DFT results

r²SCAN run on LaSBr (#14) finished: density = 4.61 g/cm³, energy above competing phases = -15 meV/atom, cohesive energy = 5.19 eV/atom; vs lab value: LaSBr (CeSI type, orthorhombic, Pbca): density = 4.72 g/cm³ (X-ray density)
r²SCAN run on AuBiAs6P8 (Pnma) finished: volume = 24 Å³/atom
an independent-particle absorption spectrum (r2SCAN+rVV10, shifted to HSE06's gap) run on K3InP2 (#72) (remark: by direct transitions alone, 0.16 eV above the indirect gap) finished: photon energy at which absorption reaches 1 per μm = 1.79 eV
r2SCAN+rVV10 run on Na2TiO3 (#15) finished: formation energy = -2.7 eV/atom; vs lab value: Na2TiO3 (phase not stated): formation enthalpy = -1576.1 kJ/mol (298 K)
GGA-PBEsol run on Li3BiBrCl5 (P1) finished: formation energy = -1.5 eV/atom
r²SCAN run on RbGaSe2 (#140) finished: computed least direct gap = 2.81 eV
r2SCAN+D4 run on AgHgSBr (#51) finished: volume = 27 Å³/atom; vs lab value: volume = 26.49 Å³/atom (diffraction)
r²SCAN run on Zr4PdZn (#97) finished: width of the hyperbolic range of photon energy = 0.00 eV, chroma C* = 4, lightness L* = 81, redness a* = 1, yellowness b* = 4, least plasma energy over polarisations = 2.84 eV
r²SCAN run on LaO(OH) (#198) finished: density = 5.36 g/cm³, cohesive energy = 5.70 eV/atom; vs lab value: LaO(OH) (monoclinic, P21/m): density = 5360 kg/m³, or 5.36 g/cm³
DD-r2SCANH with spin-orbit coupling run on LaAs2 (#1) finished: computed band gap = 1.1 eV
HSE run on LiPaN2 (#141) finished: computed least direct gap = 2.93 eV
r²SCAN run on SrPtRh2O6 (#65) finished: computed band gap = 0.0 eV
linear response in PBEsol run on La6InGa (P4/mmm) finished: electron-phonon coupling λ = 1.95
r2SCAN+rVV10 run on ThRh3B2 (#191) finished: highest plasma frequency = 7.72 eV, ratio of the highest to the middle plasma frequency = 2.4
r²SCAN run on NaLi2AlAs2 (I-42d) finished: formation energy = -0.7 eV/atom
r2SCAN+rVV10 run on V2O5 (#129) finished: density = 3.44 g/cm³, cohesive energy = 5.95 eV/atom; vs lab value: V2O5 (Pmmn): cohesive energy = 5.6292 eV per atom (0 K); V2O5 (rhombic, Pmmn): density = 3.357 g/cm³ (291 K)
r2SCAN, static, by perturbation theory run on Si2ON2 (#36) finished: powder's static d = 0.69 pm/V, static d for like polarisations in the best direction = 0.97 pm/V
Boltzmann equation in PET-OMat (on a structure that the potential relaxed and DFT didn't) run on LiTi2Ni3Bi3 (#156), temperature: 300 finished: mean lattice thermal conductivity at 300 K by the Boltzmann equation in a learned potential = 7.50 W/(m K), lattice thermal conductivity in its best direction at 300 K by the Boltzmann equation in a learned potential = 8.00 W/(m K), lattice thermal conductivity in its worst direction at 300 K by the Boltzmann equation in a learned potential = 6.40 W/(m K), ratio of the best direction's lattice thermal conductivity to the worst's at 300 K by the Boltzmann equation in a learned potential = 1.25, mean lattice thermal conductivity with one isotope of each element at 300 K by the Boltzmann equation in a learned potential = 7.50 W/(m K), mean width of the phonons, as a share of their frequency, at 300 K by the Boltzmann equation in a learned potential = 1.5 %
r2SCAN+rVV10 run on NaBSe3 (#9) finished: formation energy = -0.5 eV/atom
r²SCAN run on K2TeSe2 (#36) finished: volume = 32 Å³/atom
HSE run on Cu2ZnSiO4 (#21) finished: computed band gap = 2.6 eV
r2SCAN, for the best-conducting or the mean polarisation run on 2H-AgNiO2 (P63/mmc) finished: energy of the lowest plasmon for the best-conducting or the mean polarisation = 7.95 eV
GGA-PBEsol run on Mg2SbI (#122) finished: volume = 36 Å³/atom
GGA-PBEsol run on ThMg3C (#63) finished: density = 4.93 g/cm³, states at Fermi level = 0.46 per eV per atom
GGA-PBE run on Zr2NbCuZn2 (#123) finished: formation energy = -0.1 eV/atom
r2SCAN+U run on Li2CoAlO4 (C2/m) finished: volume = 8 Å³/atom
r²SCAN run on LiNbO3-type MgSnO3 finished: formation energy = -2.3 eV/atom
HSE run on CsAlGeSe4 (#82) finished: computed least direct gap = 3.21 eV
r2SCAN+D4 run on HgSCN (#12) (remark: without LO-TO splitting) finished: highest zone-center phonon frequency = 2130 cm-1
r²SCAN run on rock-salt SrTe (Fm-3m) finished: formation energy = -2.0 eV/atom
HSE run on Li6Ca2MgO6 (#148) finished: computed band gap = 6.5 eV
r2SCAN+rVV10, averaged at 300 K run on AgInP2Se6 (#146) finished: mean hole mass = 1.23 mₑ